Computed values

When Co (Fm-3m) is measured, the bulk modulus is 182 GPa (300 K). PW91 gives fcc cobalt a bulk modulus B0 of 220 GPa.